DFT results

Formula & Space group & Case & Theory & Electron affinity [eV] & measured \\
\hline
orthorhombic tin(II) selenide & Pnma & atomically thin sheet, 1 layer & rev-vdW-DF2 & 3.5 & SnSe (orthorhombic (GeS-type, Pnma)): electron affinity 4.03 eV ((100) face, photoemission plus optical absorption) \\
(110)-oriented chalcopyrite silver indium diselenide surface & - & 10.9 Å film & PBE+D3(BJ) & 4.7 & - \\